When Hf$_{2}$TiSSe$_{5}$ (#8) is calculated with r2SCAN+D3(BJ), the shortest bond length from Se to its first coordination sphere is 2.558 Å and the longest Se bond length in the first coordination shell is 2.676 Å.
When PtGeTe (#198) is calculated with r2SCAN, the atomic volume is 20.8 Å³ per atom.
We ran PBEsol+SOC on CaTiIr2 (P4/mmm) and found that its density of states N(E) averaged over approximately E$_{F}$ ± 0.2 eV is 0.419 states/eV per atom.
Experiment gives unstrained Sr3V2O8 (R-3m) a band gap of 3.45 eV (powder, 295 K, UV-visible diffuse reflectance). When palmierite-type Sr$_{3}$V$_{2}$O$_{8}$ (+3% equibiaxial strain in (10$\bar{1}$0), other strain components zero) is calculated with HSE06, the computed bandgap energy is 5.19 eV.
We ran PBEsol on AlB$_{4}$N$_{5}$ (#82) (at 4 GPa) and found that its lowest zone-center optical phonon frequency (negative if imaginary) is 453.4 cm^-1, its average κ$_{L}$ at 300 K is 200.1 W/m-K, its lattice thermal conductivity perpendicular to the c axis at 300 K is 200.4 W/m-K, its lattice thermal conductivity κ$_{L}$ along c at 300 K is 199.5 W/m-K and its Tr(κ$_{L}$)/3 at 300 K with zero isotopic mass variance is 216.1 W/m-K.
We ran r2SCAN on NaZnSeH (#166) (+1.5% equibiaxial strain in (11$\bar{2}$0), other strain components zero) and found that its low-frequency dielectric constant is 10.3.
We ran r2SCAN+rVV10 on MgHg$_{2}$S$_{3}$ (#9) and found that its atomic volume is 24.5 Å³ per atom.
We ran SevenNet-l3i5 (machine-learned potential) on HfZrMn$_{4}$ (#216) (remark: without LO-TO splitting) and found that its highest-frequency Γ mode without LO–TO splitting is 267 cm^-1.
We ran r2SCAN on CuSnO3 (Pnma) and found that its maximum site-projected spin moment is 0.669 μ_B.
When MgSn$_{3}$O$_{4}$ (#107) is calculated with r2SCAN+rVV10, the atomic volume is 16.8 Å³ per atom.
When NbZn2 (P6/mmm) is calculated with PBEsol, the compression modulus is 151 GPa.
We ran BLYP+D3 on MgCdSSe (#25) (+1.6% isotropic strain within the (010) plane) and found that its computed bandgap energy is 1.81 eV.
We ran r2SCAN on MoRh (P-6m2) and found that its density of states N(E) averaged over approximately E$_{F}$ ± 0.2 eV is 0.908 states/eV per atom, its average v$_{F}$ is 5.002 10⁵ m/s, its orientationally averaged unscreened plasma frequency is 6.974 eV, its ab-plane unscreened plasma frequency is 7.203 eV, its bare c-axis plasma frequency ω$_{p}$,c is 6.491 eV and its ⟨ρλ⟩ (orientational average) is 6.040 10⁻¹⁶ Ω m².
When Zr$_{3}$S$_{4}$Te$_{2}$ (#156) (-1% isotropic strain within the (0001) plane) is calculated with optB88-vdW, the density of states N(E) averaged over approximately E$_{F}$ ± 0.2 eV is 0.262 states/eV per atom.
We ran CAM-B3LYP on AuTlBr4 (C2/m) (-2.25% biaxial strain in the (010) plane, other dimensions held) and found that its computed bandgap energy is 3.85 eV.
We ran r2SCAN+D3(BJ) on BaZnO$_{2}$ (#152) and found that its mean clamped-ion dielectric constant is 3.880, its polarization-averaged long-wavelength refractive index is 1.970 and its optical anisotropy Δn (n$_{e}$ − n$_{o}$) is 0.011.
When YAgS2 (P3m1) is calculated with r2SCAN, the computed bandgap energy is 2.50 eV.
Experimentally, PbCl2 (orthorhombic, Pnma) at ambient pressure has a shear modulus of 10.24 GPa (298 K, Hill average of single-crystal constants, Brillouin scattering elastic constants), a Poisson's ratio of 0.342 (298 K, Hill average of single-crystal constants, Brillouin scattering elastic constants), a longitudinal speed of sound of 2.698 km/s (single crystal, 298 K, isotropic Hill average from single-crystal elastic constants, Brillouin scattering) and a transverse speed of sound of 1.323 km/s (298 K, isotropic Hill average from single-crystal constants, Brillouin scattering elastic constants). We ran PBEsol on cotunnite (PbCl$_{2}$) (at 8 GPa) and found that its G$_{H}$ is 20.39 GPa, its Young's modulus E in the Hill approximation is 56.10 GPa, its Poisson's ratio (Voigt–Reuss–Hill average) is 0.376, its longitudinal wave velocity of the polycrystalline aggregate is 3.801 km s⁻¹ and its transverse sound velocity v$_{t}$ of the polycrystalline aggregate is 1.696 km s⁻¹.
Experimentally, Mg2Y (P63/mmc) has a formation enthalpy of -36.01 kJ/mol (calorimetry). When Mg$_{2}$Y (#139) is calculated with r2SCAN, the enthalpy of formation is -0.08 eV/atom.
When C16 Zr$_{2}$Ni is calculated with AM05, the density of states N(E) averaged over approximately E$_{F}$ ± 0.2 eV is 1.062 states/eV per atom.
We ran r2SCAN on Ce$_{4}$Mn$_{4}$SiGe$_{3}$ (#107) and found that its atomic volume is 19.1 Å³ per atom.
When V2Co (I4/mcm) is calculated with PET-OMat-S (machine-learned potential), the elastic constant C$_{44}$ is 70.96 GPa, the Poisson's ratio (Voigt–Reuss–Hill average) is 0.353, the longitudinal wave velocity of the polycrystalline aggregate is 6.438 km s⁻¹, the transverse sound velocity v$_{t}$ of the polycrystalline aggregate is 3.065 km s⁻¹ and the θ$_{D}$^el is 440.2 K.
We ran PBEsol on ScMn$_{3}$Pb$_{2}$ (#164) (remark: not the ground state; doubtful: the cell and its end members may not have kept one structure) and found that its energy of mixing ΔE$_{mix}$ (reference states: Sc$_{2}$Pb and Mn$_{2}$Pb, both in space group P63/mmc) is -89.68 meV atom⁻¹.
When TaNb$_{3}$AsN$_{3}$ (#25) is calculated with PBEsol (remark: without LO-TO splitting), the highest-frequency Γ mode without LO–TO splitting is 566 cm^-1.
We ran r2SCAN on RhPS (#198) and found that its Poisson's ratio (Voigt–Reuss–Hill average) is 0.226, its longitudinal wave velocity of the polycrystalline aggregate is 7.347 km s⁻¹, its transverse sound velocity v$_{t}$ of the polycrystalline aggregate is 4.374 km s⁻¹ and its θ$_{D}$^el is 583.0 K.
We ran rSCAN on CdCN$_{2}$ (#166) and found that its computed bandgap energy is 2.59 eV.
We ran r2SCAN on Sn$_{4}$S$_{7}$O (#1) and found that its transverse sound velocity v$_{t}$ of the polycrystalline aggregate is 1.655 km s⁻¹ and its θ$_{D}$^el is 180.7 K.
We ran PBEsol on Nb$_{4}$Al$_{3}$ (#191) and found that its resistivity ρ at 300 K is 58.4 micro-ohm cm.
When HfTiC (#31) is calculated with PET-OMat-S (machine-learned potential), the enthalpy of formation is -0.64 eV/atom.
When Ag$_{2}$InBS$_{4}$ (#82) (+3% isotropic strain within the (001) plane) is calculated with PBEsol, the lowest zone-center optical phonon frequency (negative if imaginary) is 24.98 cm^-1.
When Ga$_{5}$P$_{2}$As$_{3}$ (#119) is calculated with PET-OMat-S (machine-learned potential), the enthalpy of formation is -0.36 eV/atom.
When YHfSbO6 (P312) is calculated with PBEsol, the elastic constant C$_{33}$ is 165.5 GPa, the elastic constant C$_{44}$ is 78.75 GPa, the Poisson's ratio (Voigt–Reuss–Hill average) is 0.297, the longitudinal wave velocity of the polycrystalline aggregate is 5.997 km s⁻¹, the transverse sound velocity v$_{t}$ of the polycrystalline aggregate is 3.220 km s⁻¹ and the θ$_{D}$^el is 453.6 K.